Simulation summary

We ran r2SCAN meta-GGA on AsFe2S3 (space group P21) and found that its cell volume per atom is 14.2 Å³ per atom.

We ran HSE06 hybrid DFT on Ba2NiO6Rh (space group Fm-3m) and found that its largest local moment is 1.75 Bohr magnetons and its saturation magnetic polarisation J_s is 0.46 T.

When α-MoO3 (space group Pnma) (compare: structure) is calculated with BEEF-vdW against the same structure (remark: relaxed again to a b axis 13% longer than its try's), the BEEF-vdW energy relative to the lower-energy structure reported in its trial is 13 meV per atom.

We ran r²SCAN+rVV10 on CsLu3As2Se2 (space group R-3m) and found that its cell volume per atom is 26.4 Å³ per atom.

When Au2CdLu (space group Fm-3m) is calculated with r2SCAN meta-GGA, the net magnetization is 0.00 μ_B/atom.

We ran r2SCAN meta-GGA on Cl3Cs2I3Th (space group P3m1) and found that its theoretical density is 4.20 g/cm^3, its ΔE vs. competing phases is 24 meV per atom and its cohesion energy is 3.71 eV per atom.

We ran DFT (PBE) on CMn2NdSi (space group Cmcm) and found that its cell volume per atom is 14.5 Å³ per atom.

When CsSi2O3N (space group Imma) is calculated with r²SCAN+rVV10, the incompressibility is 78 GPa.

When NpSe3 (space group Pm-3n) is calculated with the Hubbard-I limit (on PBEsol, with multiplets scaled as the lanthanides' are), the valence of the f ion in the Hubbard-I limit is 3 and the energy to transfer an electron from the valence band to the f shell (Hubbard-I) is 4.0 eV.

When Cs3F3S10W5 (space group P-1) is calculated with r²SCAN+rVV10, the ΔE vs. competing phases is 42 meV per atom.

We ran r²SCAN+rVV10 on MgMnGe (space group P4/nmm) and found that its net magnetization is 0.00 μ_B/atom.

When BaCuLuSe3 (space group Cmcm) is calculated with r2SCAN meta-GGA, the net magnetization is 0.00 μ_B/atom.

When K5Pb3As3 (space group Pnma) is calculated with r²SCAN+rVV10, the theoretical density is 4.51 g/cm^3, the ΔE vs. competing phases is -2 meV per atom and the cohesion energy is 2.59 eV per atom.

We ran r²SCAN+U on Ac6NiMn5O18 (space group P-3) and found that its theoretical density is 8.81 g/cm^3 and its ΔE vs. competing phases is 1 meV per atom.

We ran r²SCANh on NaRhS2 (space group R-3m) and found that its calculated lowest direct bandgap is 2.06 eV and its theoretical density is 4.50 g/cm^3.

We ran r²SCAN+rVV10 on CsCrCl2F (space group I4/mcm) and found that its theoretical density is 3.86 g/cm^3 and its cohesion energy is 3.82 eV per atom.

We ran HSEsol on Li3BaAlTe4 (space group I222) and found that its calculated bandgap energy is 2.61 eV.

When MnFe2S4 (space group Pc) is calculated with r2SCAN meta-GGA, the cell volume per atom is 21.5 Å³ per atom.

We ran HSEsol on GaInLi2Te4 (space group I-4) and found that its E_f is -0.73 eV per atom.

When Cs2S5Si2 (space group C2/c) is calculated with HSEsol, the cell volume per atom is 31.3 Å³ per atom.

We ran r2SCAN meta-GGA on MnNiS2 (space group P-3m1) and found that its cell volume per atom is 15.4 Å³ per atom.

We ran r2SCAN meta-GGA on CsMn2N2 (space group I4/mmm) (transition: Néel) and found that its magnetic disordering energy is 175 meV per spin, its local magnetic moment size in the magnetically disordered state relative to the ordered state is 99 % and its change in pressure from ordered to disordered local moments is 0.8 GPa.

We ran DD-r²SCANH with spin-orbit coupling on B1 IRb and found that its calculated bandgap energy is 6.24 eV. When it is measured, the band gap is 6.1 eV (rocksalt).

When Sr3Fe2O4Cl2 (space group I4/mmm) is calculated with DFT (PBE), the E_f is -2.08 eV per atom.

When TlHg5Cl11 (space group C2/m) is calculated with DFT (PBE), the net magnetization is 0.00 μ_B/atom.

When BKO4Pb (space group Pnma) is calculated with r2SCAN meta-GGA, the net magnetization is 0.00 μ_B/atom.

When BaO6SnTe (space group P312) is calculated with r2SCAN meta-GGA, the theoretical density is 5.56 g/cm^3 and the cohesion energy is 4.69 eV per atom.

We ran r²SCAN+rVV10 on Bi3K3Tl2 (space group Cmcm) and found that its cell volume per atom is 36.1 Å³ per atom.

When LaCuOSe (space group P4/nmm) is calculated with DFT (PBE), the calculated lowest direct bandgap is 1.50 eV. As measured, LaCuOSe (P4/nmm) has a band gap of 2.82 eV.

We ran r2SCAN meta-GGA on BeNTi3 (space group Cmcm) and found that its incompressibility is 165 GPa.

We ran r²SCAN+rVV10 on BrO4WY (space group P-1) and found that its theoretical density is 5.64 g/cm^3, its ΔE vs. competing phases is -18 meV per atom and its cohesion energy is 6.42 eV per atom.

When F6Hg3Nb (space group P-31m) is calculated with r²SCAN+rVV10, the cell volume per atom is 16.4 Å³ per atom.